{"compound": "Mn3GeS4", "space_group": "Pm-3m", "method": "r²SCAN", "highest hole effective mass in any crystal direction [mₑ]": 0.09, "energy separation to the next band at the valence band maximum [eV]": 1.71, "minimum energy separation to the next conduction band for states near the CBM [eV]": 0.00, "closest approach in energy of the top valence band to the next lower band around the VBM [eV]": 1.61}
{"compound": "Tl3BS3", "space_group": "P21/m", "method": "r²SCAN", "highest hole effective mass in any crystal direction [mₑ]": 2.26, "energy separation to the next band at the valence band maximum [eV]": 0.58, "minimum energy separation to the next conduction band for states near the CBM [eV]": 0.25, "closest approach in energy of the top valence band to the next lower band around the VBM [eV]": 0.35, "larger of the average electron and hole effective masses [mₑ]": 0.65}
{"compound": "RuMo2Se4", "space_group": "P-1", "method": "r²SCAN", "highest hole effective mass in any crystal direction [mₑ]": 3.38, "energy separation to the next band at the valence band maximum [eV]": 0.16, "minimum energy separation to the next conduction band for states near the CBM [eV]": 0.42, "closest approach in energy of the top valence band to the next lower band around the VBM [eV]": 0.10, "larger of the average electron and hole effective masses [mₑ]": 1.01}
{"compound": "LuI2Br", "space_group": "P-1", "method": "r2SCAN+rVV10", "highest hole effective mass in any crystal direction [mₑ]": 3.14, "energy separation to the next band at the valence band maximum [eV]": 0.09, "minimum energy separation to the next conduction band for states near the CBM [eV]": 0.06, "closest approach in energy of the top valence band to the next lower band around the VBM [eV]": 0.02, "larger of the average electron and hole effective masses [mₑ]": 1.86, "heavier-to-lighter carrier mean effective mass ratio": 1.29}
{"compound": "ordered BiI0.75Br0.25", "space_group": "Cmc21", "method": "r2SCAN+rVV10", "highest hole effective mass in any crystal direction [mₑ]": 12.8, "energy separation to the next band at the valence band maximum [eV]": 0.03, "minimum energy separation to the next conduction band for states near the CBM [eV]": 0.00, "closest approach in energy of the top valence band to the next lower band around the VBM [eV]": 0.00}
{"compound": "niobium oxide diiodide", "space_group": "C2", "method": "r2SCAN+rVV10", "highest hole effective mass in any crystal direction [mₑ]": 30.077, "energy separation to the next band at the valence band maximum [eV]": 0.22, "mean in-plane effective mass of electrons m_e* [mₑ]": 0.59}
{"compound": "MgIn2Se4", "space_group": "Imma", "method": "r2SCAN+rVV10", "highest hole effective mass in any crystal direction [mₑ]": 1.20, "energy separation to the next band at the valence band maximum [eV]": 0.41, "minimum energy separation to the next conduction band for states near the CBM [eV]": 0.51, "closest approach in energy of the top valence band to the next lower band around the VBM [eV]": 0.00, "larger of the average electron and hole effective masses [mₑ]": 1.04}
{"compound": "RbFeSeS", "space_group": "Immm", "method": "r2SCAN+rVV10", "highest hole effective mass in any crystal direction [mₑ]": 5.72, "energy separation to the next band at the valence band maximum [eV]": 0.47, "minimum energy separation to the next conduction band for states near the CBM [eV]": 0.00, "closest approach in energy of the top valence band to the next lower band around the VBM [eV]": 0.34}
{"compound": "LiSrInN2", "space_group": "P2/m", "method": "r²SCAN", "highest hole effective mass in any crystal direction [mₑ]": 6.11, "hole DOS mass [mₑ]": 1.21, "energy separation to the next band at the valence band maximum [eV]": 0.15, "closest approach in energy of the top valence band to the next lower band around the VBM [eV]": 0.07}
{"compound": "ordered Mg0.5Hg0.5O", "space_group": "R-3m", "method": "r²SCAN", "highest hole effective mass in any crystal direction [mₑ]": 2.83, "energy separation to the next band at the valence band maximum [eV]": 0.00, "minimum energy separation to the next conduction band for states near the CBM [eV]": 2.75, "closest approach in energy of the top valence band to the next lower band around the VBM [eV]": 0.00, "larger of the average electron and hole effective masses [mₑ]": 2.12, "heavier-to-lighter carrier mean effective mass ratio": 4.40}
{"compound": "Rb2P3", "space_group": "Fmmm", "method": "r²SCAN", "highest hole effective mass in any crystal direction [mₑ]": 1.70, "energy separation to the next band at the valence band maximum [eV]": 0.87, "N_v*K* (electrons)": 1.3}
{"compound": "Tl3SbS3", "space_group": "R3m", "method": "r2SCAN+rVV10", "highest hole effective mass in any crystal direction [mₑ]": 1.05, "energy separation to the next band at the valence band maximum [eV]": 0.00, "minimum energy separation to the next conduction band for states near the CBM [eV]": 0.29, "closest approach in energy of the top valence band to the next lower band around the VBM [eV]": 0.00, "larger of the average electron and hole effective masses [mₑ]": 0.72, "experiment": "hole mass = 0.88 m_e (heavy holes, 10 K, from exciton line shapes in wavelength-modulated reflection)"}
{"compound": "tungsten dibromide dioxide", "space_group": "Cc", "method": "a calculation of effective masses (r2SCAN on HSE06+D3's structure, without spin-orbit coupling)", "highest hole effective mass in any crystal direction [mₑ]": 9.22, "energy separation to the next band at the valence band maximum [eV]": 0.08, "minimum energy separation to the next conduction band for states near the CBM [eV]": 0.16, "closest approach in energy of the top valence band to the next lower band around the VBM [eV]": 0.01}
{"compound": "cesium calcium iodide", "space_group": "I4/mcm", "method": "r2SCAN+rVV10", "highest hole effective mass in any crystal direction [mₑ]": 2.76, "energy separation to the next band at the valence band maximum [eV]": 0.38, "minimum energy separation to the next conduction band for states near the CBM [eV]": 0.00, "closest approach in energy of the top valence band to the next lower band around the VBM [eV]": 0.00, "energy separation between the CBM and the opposite-spin conduction band edge [eV]": 0.00, "energy separation between the VBM and the opposite-spin valence band edge [eV]": 0.00}
{"compound": "Pb2AuI7", "space_group": "P-1", "method": "r2SCAN+rVV10", "highest hole effective mass in any crystal direction [mₑ]": 3.70, "energy separation to the next band at the valence band maximum [eV]": 0.19, "minimum energy separation to the next conduction band for states near the CBM [eV]": 1.77, "closest approach in energy of the top valence band to the next lower band around the VBM [eV]": 0.07, "heaviest directional mass among electrons and holes [mₑ]": 11.64, "max(m*_DOS,e, m*_DOS,h) [mₑ]": 2.57}
{"compound": "BaZr2SnO6", "space_group": "R3m", "method": "r2SCAN+rVV10", "highest hole effective mass in any crystal direction [mₑ]": 1.45, "energy separation to the next band at the valence band maximum [eV]": 1.10, "minimum energy separation to the next conduction band for states near the CBM [eV]": 0.00, "closest approach in energy of the top valence band to the next lower band around the VBM [eV]": 0.99, "larger of the average electron and hole effective masses [mₑ]": 1.26, "heavier-to-lighter carrier mean effective mass ratio": 1.27}
{"compound": "Ge3Ir2Se3", "space_group": "R-3", "method": "r2SCAN+rVV10", "highest hole effective mass in any crystal direction [mₑ]": 0.09, "energy separation to the next band at the valence band maximum [eV]": 0.99, "minimum energy separation to the next conduction band for states near the CBM [eV]": 0.00, "closest approach in energy of the top valence band to the next lower band around the VBM [eV]": 0.92, "energy separation between the CBM and the opposite-spin conduction band edge [eV]": 0.00, "energy separation between the VBM and the opposite-spin valence band edge [eV]": 0.00}
{"compound": "SrGa2GeO6", "space_group": "C2/m", "method": "r²SCAN", "highest hole effective mass in any crystal direction [mₑ]": 44.26, "hole DOS mass [mₑ]": 8.84, "energy separation to the next band at the valence band maximum [eV]": 0.19, "closest approach in energy of the top valence band to the next lower band around the VBM [eV]": 0.01}
{"compound": "ZnSiSbAs", "space_group": "Cc", "method": "r2SCAN+rVV10", "highest hole effective mass in any crystal direction [mₑ]": 0.49, "energy separation to the next band at the valence band maximum [eV]": 0.16, "minimum energy separation to the next conduction band for states near the CBM [eV]": 0.00, "closest approach in energy of the top valence band to the next lower band around the VBM [eV]": 0.09, "energy separation between the CBM and the opposite-spin conduction band edge [eV]": 0.00, "energy separation between the VBM and the opposite-spin valence band edge [eV]": 0.00}
{"compound": "orthorhombic distrontium germanide", "method": "r2SCAN+rVV10", "highest hole effective mass in any crystal direction [mₑ]": 2.65, "energy separation to the next band at the valence band maximum [eV]": 0.01, "minimum energy separation to the next conduction band for states near the CBM [eV]": 0.35, "closest approach in energy of the top valence band to the next lower band around the VBM [eV]": 0.00, "larger of the average electron and hole effective masses [mₑ]": 0.62, "electron vs. hole anisotropy contrast": 5.6}
{"compound": "LiNbO3-type magnesium metastannate", "method": "r²SCAN", "highest hole effective mass in any crystal direction [mₑ]": 3.05, "energy separation to the next band at the valence band maximum [eV]": 0.20, "smallest direct gap between the first and second conduction bands near the band edge [eV]": 3.85, "closest approach in energy of the top valence band to the next lower band around the VBM [eV]": 0.00}
{"compound": "Rb2AgInBr6", "space_group": "Fm-3m", "method": "r2SCAN+rVV10", "highest hole effective mass in any crystal direction [mₑ]": 0.62, "energy separation to the next band at the valence band maximum [eV]": 0.00, "minimum energy separation to the next conduction band for states near the CBM [eV]": 3.67, "closest approach in energy of the top valence band to the next lower band around the VBM [eV]": 0.00, "heaviest directional mass among electrons and holes [mₑ]": 0.62, "max(m*_DOS,e, m*_DOS,h) [mₑ]": 3.87}
{"compound": "Pb2OSe", "space_group": "Pmmn", "method": "r2SCAN+rVV10", "highest hole effective mass in any crystal direction [mₑ]": 22.22, "energy separation to the next band at the valence band maximum [eV]": 0.52, "minimum energy separation to the next conduction band for states near the CBM [eV]": 1.75, "closest approach in energy of the top valence band to the next lower band around the VBM [eV]": 0.32, "mean in-plane effective mass of electrons m_e* [mₑ]": 0.70}
{"compound": "Li4FeSb2", "space_group": "Pma2", "method": "r²SCAN", "highest hole effective mass in any crystal direction [mₑ]": 0.85, "energy separation to the next band at the valence band maximum [eV]": 0.45, "minimum energy separation to the next conduction band for states near the CBM [eV]": 0.00, "closest approach in energy of the top valence band to the next lower band around the VBM [eV]": 0.21, "energy separation between the CBM and the opposite-spin conduction band edge [eV]": 0.00, "energy separation between the VBM and the opposite-spin valence band edge [eV]": 0.00}
{"compound": "AgAuCl2", "space_group": "Pccm", "method": "r²SCAN", "highest hole effective mass in any crystal direction [mₑ]": 1.19, "energy separation to the next band at the valence band maximum [eV]": 1.18, "minimum energy separation to the next conduction band for states near the CBM [eV]": 0.79, "closest approach in energy of the top valence band to the next lower band around the VBM [eV]": 1.01, "r²SCAN mean in-plane hole mass [mₑ]": 0.40}
{"compound": "germanium(II) chloride", "space_group": "P21/c", "method": "r²SCAN", "highest hole effective mass in any crystal direction [mₑ]": 19.76, "hole DOS mass [mₑ]": 3.88, "energy separation to the next band at the valence band maximum [eV]": 0.02, "closest approach in energy of the top valence band to the next lower band around the VBM [eV]": 0.00}
{"compound": "silver tungsten sulfide", "space_group": "I-42m", "method": "r²SCAN", "highest hole effective mass in any crystal direction [mₑ]": 47.77, "energy separation to the next band at the valence band maximum [eV]": 0.31, "minimum energy separation to the next conduction band for states near the CBM [eV]": 0.00, "closest approach in energy of the top valence band to the next lower band around the VBM [eV]": 0.24, "r²SCAN mean in-plane hole mass [mₑ]": 0.76}
{"compound": "LiMn2CuAs2", "space_group": "Ibam", "method": "r²SCAN", "highest hole effective mass in any crystal direction [mₑ]": 7.11, "energy separation to the next band at the valence band maximum [eV]": 0.03, "minimum energy separation to the next conduction band for states near the CBM [eV]": 0.00, "closest approach in energy of the top valence band to the next lower band around the VBM [eV]": 0.00, "energy separation between the CBM and the opposite-spin conduction band edge [eV]": 0.00, "energy separation between the VBM and the opposite-spin valence band edge [eV]": 0.00}
{"compound": "TlAgSe", "space_group": "Pnma", "method": "r2SCAN+rVV10", "highest hole effective mass in any crystal direction [mₑ]": 0.84, "energy separation to the next band at the valence band maximum [eV]": 0.28, "minimum energy separation to the next conduction band for states near the CBM [eV]": 0.00, "closest approach in energy of the top valence band to the next lower band around the VBM [eV]": 0.00, "larger of the average electron and hole effective masses [mₑ]": 0.62}
{"compound": "CdI2-type GeI2", "space_group": "P-3m1", "method": "r²SCAN", "highest hole effective mass in any crystal direction [mₑ]": 1.15, "energy separation to the next band at the valence band maximum [eV]": 1.03, "minimum energy separation to the next conduction band for states near the CBM [eV]": 0.35, "closest approach in energy of the top valence band to the next lower band around the VBM [eV]": 0.85, "direction-averaged effective mass of electrons or holes, whichever is heavier (r2SCAN) [mₑ]": 1.13, "⟨m*⟩(heavier carrier)/⟨m*⟩(lighter carrier) in r2SCAN": 3.15}
{"compound": "SiPCl", "space_group": "P3m1", "method": "r2SCAN+rVV10", "highest hole effective mass in any crystal direction [mₑ]": 1.05, "energy separation to the next band at the valence band maximum [eV]": 2.90, "minimum energy separation to the next conduction band for states near the CBM [eV]": 0.63, "closest approach in energy of the top valence band to the next lower band around the VBM [eV]": 2.50, "limited DOS effective mass of electrons [mₑ]": 1.85}
{"compound": "Sn2WO6", "space_group": "P3", "method": "r2SCAN+rVV10", "highest hole effective mass in any crystal direction [mₑ]": 1.32, "energy separation to the next band at the valence band maximum [eV]": 2.27, "minimum energy separation to the next conduction band for states near the CBM [eV]": 1.01, "closest approach in energy of the top valence band to the next lower band around the VBM [eV]": 1.99}